At the DFT (PBE) level, Ca2CoVO6 (P4/mmm) shows a lattice constant a of 3.800 Å, a unit cell dimension c of 7.461 Å, a density of 4.409 g/cm3 and an average nearest-neighbor distance of 2.012 Å.

According to DFT (PBE), GeSi9 (I-4m2) has a lattice constant a of 3.886 Å, a unit cell dimension c of 27.47 Å, a density of 2.605 g/cm3 and an average nearest-neighbor distance of 2.375 Å.

According to DFT (PBE), Ba2TiSnO6 (P4/mmm) (-1.2% uniaxial deformation along [001]) has a lattice constant a of 4.123 Å, a unit cell dimension c of 8.084 Å, a density of 6.493 g/cm3, an average nearest-neighbor distance of 2.185 Å, a shortest O–neighbor distance in the first coordination shell of 1.949 Å and a distance from O to its farthest first-shell neighbor of 2.092 Å.

According to DFT (PBEsol), CoNi2Si6 (Immm) has a lattice constant a of 3.782 Å, a length of lattice vector b of 5.334 Å, a unit cell dimension c of 11.35 Å, a density of 5.003 g/cm3, an average nearest-neighbor distance of 2.302 Å and a shortest Si–neighbor distance in the first coordination shell of 2.294 Å.

At the PBE+U level, AgPtCrF6 (P31c) shows a lattice constant a of 5.713 Å and a unit cell dimension c of 8.920 Å.

According to DFT (PBEsol), hexagonal InGaO3 (+1.5% uniaxial deformation along [0001]) has a lattice constant a of 3.314 Å, a unit cell dimension c of 12.24 Å, a density of 6.631 g/cm3, an average nearest-neighbor distance of 1.998 Å, a shortest O–neighbor distance in the first coordination shell of 1.913 Å and a distance from O to its farthest first-shell neighbor of 2.195 Å. In experiments on unstrained InGaO3 (P63/mmc), a = 3.31, c = 12.039 Å (diffraction).

At the DFT (PBE) level, Sc5Al2N7 (R-3m) shows a lattice constant a of 3.119 Å, a unit cell dimension c of 53.15 Å, a density of 4.193 g/cm3, an average nearest-neighbor distance of 2.187 Å, a shortest Sc–neighbor distance in the first coordination shell of 2.231 Å and a distance from Sc to its farthest first-shell neighbor of 2.233 Å.

At the DFT (PBE) level, LaBiAl2O6 (I-42m) (-1.5% (001) biaxial strain) shows a lattice constant a of 5.290 Å, a unit cell dimension c of 7.787 Å, a density of 7.587 g/cm3, an average nearest-neighbor distance of 2.026 Å, a shortest Bi–neighbor distance in the first coordination shell of 2.473 Å and a distance from Bi to its farthest first-shell neighbor of 2.942 Å.

At the DFT (PBE) level, ZrTa2TiSi4 (Pmm2) (-0.75% uniaxial deformation along [010]) shows a lattice constant a of 3.661 Å, a length of lattice vector b of 7.573 Å, a unit cell dimension c of 4.665 Å, a density of 7.874 g/cm3, an average nearest-neighbor distance of 2.628 Å and a shortest Zr–neighbor distance in the first coordination shell of 2.669 Å.

At the r2SCAN+D3(BJ) level, AsSI (Pnma) shows a lattice constant a of 8.508 Å, a length of lattice vector b of 3.859 Å, a unit cell dimension c of 10.03 Å, a density of 4.717 g/cm3, an average nearest-neighbor distance of 2.484 Å and a shortest As–neighbor distance in the first coordination shell of 2.263 Å.

At the DFT (PBE) level, Zr3Hf5Si8 (Pmm2) (under an applied pressure of 2 GPa) shows a lattice constant a of 3.897 Å, a length of lattice vector b of 7.533 Å, a unit cell dimension c of 9.650 Å, a density of 8.153 g/cm3, an average nearest-neighbor distance of 2.715 Å and an average first-shell bond length around the Hf site of 2.944 Å.

According to DFT (PBEsol), Ga2HfZrP4F2 (Imm2) (under an applied pressure of 2 GPa) has a lattice constant a of 3.776 Å, a length of lattice vector b of 14.85 Å, a unit cell dimension c of 6.550 Å, a density of 5.163 g/cm3, an average nearest-neighbor distance of 2.311 Å and a shortest F–neighbor distance in the first coordination shell of 2.180 Å.

At the DFT (PBE) level, CdZn4S4Te (R3m) (+1% biaxial strain in the (0001) plane) shows a lattice constant a of 4.059 Å, a unit cell dimension c of 49.26 Å, a density of 4.463 g/cm3, an average nearest-neighbor distance of 2.413 Å, a shortest Zn–neighbor distance in the first coordination shell of 2.346 Å and a distance from Zn to its farthest first-shell neighbor of 2.661 Å.

According to DFT (PBE), Cd8S4Se3Te (Pm) (+1% uniaxial deformation along [001]) has a lattice constant a of 7.451 Å, a length of lattice vector b of 4.317 Å, a unit cell dimension c of 14.50 Å, a density of 5.040 g/cm3, an average nearest-neighbor distance of 2.615 Å and a shortest Cd–neighbor distance in the first coordination shell of 2.558 Å.

At the DFT (PBE) level, VWO5 (I4mm) (under an applied pressure of 12 GPa) shows a lattice constant a of 5.093 Å, a unit cell dimension c of 8.351 Å, a density of 4.825 g/cm3, an average nearest-neighbor distance of 1.781 Å, a shortest V–neighbor distance in the first coordination shell of 1.737 Å and a distance from V to its farthest first-shell neighbor of 1.803 Å.

According to DFT (PBE), cubic CsPbF3 has a lattice constant a of 4.896 Å, a density of 5.620 g/cm3, an average nearest-neighbor distance of 2.651 Å and a d_min(Pb–any atom) of 2.448 Å. In the lab, it shows a = 4.775 Å (diffraction) and a density of 6 g/cm³.